Simulation summary

Task: estimate the DFT (r2SCAN) result for tetragonal intermetallic Zr2ZnIn (No. 123).
Answer: volume per atom 20 A^3/atom

Task: estimate the DFT (PBEsol) result for MgZn2Al3Sb3Te3 (Cm).
Answer: volume per atom 30 A^3/atom

Q: What does DFT (PBEsol) give for Cu3NiTe3Se (R3m)?
A: The volume per atom is 21 A^3/atom.

Q: What does BEEF-vdW give for monoclinic Ni5Pd3B4 (nickel palladium boride) (No. 8)?
A: The volume per atom is 11 A^3/atom.

Task: estimate the DFT (PBEsol) result for SmZn2Al2 (I4/mmm) (remark: not the ground state).
Answer: volume per atom 19 A^3/atom

Task: estimate the DFT (PBEsol) result for K4Pd2H6BrCl (Imm2).
Answer: volume per atom 18 A^3/atom

Task: estimate the DFT (PBEsol) result for monoclinic intermetallic V7W2Mo2 (No. 12).
Answer: volume per atom 14 A^3/atom

Q: What does DFT (r2SCAN) give for monoclinic intermetallic Y6MgZn3Ga2 (No. 8)?
A: The volume per atom is 23 A^3/atom.

Task: estimate the PET-MAD-S 1.6 (machine-learned potential) result for orthorhombic Hf4NbMoN6 (hafnium niobium molybdenum nitride) (No. 38).
Answer: volume per atom 11 A^3/atom

Task: estimate the hybrid DFT (HSE06) result for Ge3Si2 (I41/amd).
Answer: volume per atom 22 A^3/atom

Q: What does PET-OMAD-S (machine-learned potential) give for rhombohedral ordered BaSi1.25Ge0.75 (No. 146)?
A: The volume per atom is 26 A^3/atom.

Task: estimate the PET-OMat-S (machine-learned potential) result for BaCa3Zn4Sn4 (C2/m).
Answer: volume per atom 27 A^3/atom

Task: estimate the DFT (PBEsol) result for MgIrZn (I4mm).
Answer: volume per atom 15 A^3/atom

Q: What does r2SCAN+rVV10 give for ScCr3W2 (Cm)?
A: The volume per atom is 14 A^3/atom.

Q: What does hybrid DFT (HSE06) give for YAgS2 (P3m1)?
A: The volume per atom is 23 A^3/atom.

Task: estimate the SG4 result for hexagonal TiRuSi (titanium ruthenium silicide) (No. 189).
Answer: volume per atom 14 A^3/atom
As measured, TiRuSi (Ima2) has a volume of 14.16 Å³/atom (diffraction).